DFT results

Formula	Space group	Case	Theory	Remark	Result	experimental value
CPbSiSn	P3m1	-	r²SCAN	-	mean density of states in a window of roughly ±0.4 eV centred on E_F 0.308 states/eV per atom	-
AuCl6Cs2Mn	P-3m1	at a pressure of 4 GPa	PBE	-	lattice parameter a 6.936 Å; cell parameter along the c axis 6.050 Å; ρ_calc 4.811 g cm⁻³; nearest-neighbor distance averaged over all atoms 2.678 Å; shortest Au nearest-neighbour distance 2.636 Å; longest Au–X distance (X = first-shell neighbor) 2.636 Å	-
IrNi3Si2	P-3m1	-	PBE	-	cell volume per atom 12 Å³ per atom	-
MoTe4W	-	two-dimensional structure, in-plane ε_xx = ε_yy = -1.6%	PET-OMat-S (machine-learned potential)	without LO-TO splitting	highest Γ-point phonon frequency 283 1/cm	-
monoclinic MgO4W	-	+1.6% (100) biaxial strain, out-of-plane dimension fixed	PBE0@PBE	-	computed E_g (direct) 5.854 eV	unstrained MgO4W (wolframite, P2/c): band gap = 4.06 eV (direct, optical absorption)
white tin (Sn)	-	-	r²SCAN	-	cell volume per atom 28 Å³ per atom	volume = 27.06 Å³/atom (298 K, diffraction)
Al4SSeTe2	P3m1	-	GW (G0W0 from PBE)	-	computed E_g (direct) 2.183 eV	-
AlGaInS6Sc	R3	(11-20) biaxial strain, ε = -0.5%	PET-OMAD-S+D3(BJ) (machine-learned potential)	-	elastic strain energy 0.444 meV atom⁻¹; average in-plane stress (tensile positive) -0.741 GPa	-
CaO3Ru	I4/mcm	-	r2SCAN+rVV10	doubtful: it includes the strain energy of another functional's geometry	enthalpy of formation -2.1 eV/atom	-
RhCo4Ag	P-6	+3% biaxial strain in the (10-10) plane	PBE	doubtful	elastic strain energy 20.27 meV atom⁻¹	-
GeSi2Sn	P3m1	-	PBE	-	cell volume per atom 25 Å³ per atom	-
O2Ti	P3221	+1.6% (0001) biaxial strain, out-of-plane dimension fixed	PBE0	-	computed electronic band gap 5.5 eV	unstrained O2Ti (phase not stated): band gap = 3.2 eV (bulk)